formula & space group & system & functional & volume per atom [Å^3/atom] & expt. \\
\hline
B$_{6}$NbSc$_{2}$ & No. 191 & - & SCAN+rVV10 & 9.6 & - \\
HfVSn2S8 & P3m1 & +0.5% biaxial strain in the (0001) plane & r2SCAN+D3(BJ) & 21.6 & - \\
Ga$_{3}$La & No. 139 & - & r2SCAN & 21.7 & - \\
SSeZr & No. 160 & - & rev-vdW-DF2 & 23.8 & - \\
AlTi$_{5}$ & No. 65 & (001) in-plane biaxial strain of +1.6% & r2SCAN & 17.1 & - \\
MoOs$_{3}$ & No. 59 & (100) in-plane biaxial strain of +1.5% & r2SCAN+SOC & 14.7 & - \\
Mo3NP & Cmcm & - & PBEsol & 12.4 & - \\
Al$_{3}$As$_{3}$BSb & No. 38 & uniaxially strained by -1% along [001] & PET-OMat-S (machine-learned potential) & 22.3 & - \\
Co$_{2}$Sb$_{2}$Zr & No. 164 & 1.5 GPa & AM05 & 17.5 & - \\
Ca$_{3}$NP$_{2}$Y & No. 71 & uniaxially strained by +1.5% along [001] & PBEsol & 21.9 & - \\
Ca2ZrTiO6 & P4/mmm & - & PBEsol & 12.6 & - \\
Co7Ir & P4/mmm & - & PBEsol & 11.1 & - \\
H$_{2}$S$_{2}$Sr & No. 164 & - & rVV10 & 21.6 & - \\
Co$_{3}$Pt$_{2}$ & No. 164 & (0001) in-plane biaxial strain of -0.75% & EAM (force field) & 12.8 & - \\
NbPd$_{2}$ & No. 71 & 3 GPa & SevenNet-l3i5 (machine-learned potential) & 15.8 & - \\
MgHg5S2Te4 & P3m1 & -1.2% biaxial strain in the (0001) plane & PBEsol & 30.8 & - \\
Ga7P2As3Sb2 & Cm & at 0.5 GPa & r2SCAN & 23.4 & - \\
Cd$_{3}$MnTe$_{4}$ & No. 160 & - & AM05 & 33.8 & - \\
ordered Zr$_{0.75}$Ti$_{0.25}$O$_{2}$ & No. 215 & - & rigid-ion Morse (force field) & 11.1 & - \\
C$_{7}$H$_{9}$N & No. 43 & 2 GPa & PET-OMat-S+D3(BJ) (machine-learned potential) & 7.9 & C7H9N (Fdd2) at ambient pressure: volume = 9.48 Å³/atom (120 K, diffraction) \\
C$_{13}$H$_{16}$Ru & No. 19 & 2 GPa & HSE06+D3 & 7.7 & C13H16Ru (P212121) at ambient pressure: volume = 8.90 Å³/atom (150 K, diffraction) \\
InLaSe$_{2}$ & No. 160 & - & PET-OMAD-S (machine-learned potential) & 30.3 & - \\
CoNi$_{2}$Si$_{4}$W$_{2}$ & No. 156 & - & LDA & 13.5 & - \\
Co$_{3}$Fe$_{3}$Ni & No. 107 & (110) in-plane biaxial strain of +2.4% & EAM (force field) & 11.3 & - \\